Within RS-DDH+SOC, RbKZrCl6 (rubidium potassium zirconium chloride) (I-4, #82) is found to have a theoretical energy gap of 6.5 eV. Cd2Hg2ZnSe3S2 (Cm) was studied in DFT (PBEsol) (remark: doubtful: the gap is so narrow that the bands may be crossed or inverted), where its theoretical lowest direct bandgap equals 0.056 eV. TiCo5 intermetallic (Cm, #8) ((010) plane strained biaxially by -0.75%) was studied in DFT (PBEsol), where its magnetization M equals 0.8 Bohr magnetons per atom. CaAg2GeO4 (I222) was studied in DFT (PBEsol), where its volume equals 14 Å³ per atom. Within DFT (r2SCAN), UAs2 (uranium arsenide) (P4/nmm, #129) (remark: doubtful) is found to have a volume of 22 Å³ per atom. Experiment gives UAs2 (P4/nmm) a volume of 21.15 Å³/atom (diffraction). Within PBEsol+SOC, Y2Mn3RuSi4 (yttrium manganese ruthenium silicide) (P-4m2, #115) is found to have a magnetization M of 0.6 Bohr magnetons per atom. Within DFT (PBEsol), Ni8Ga intermetallic (I4/mmm, #139) is found to have a polycrystalline shear wave velocity of 3.187 km/s and a Θ_D (elastic) of 482.8 K. As4Se5 (P21/m, #11) was studied in rev-vdW-DF2, where its ΔE_f equals -0.1 eV atom⁻¹.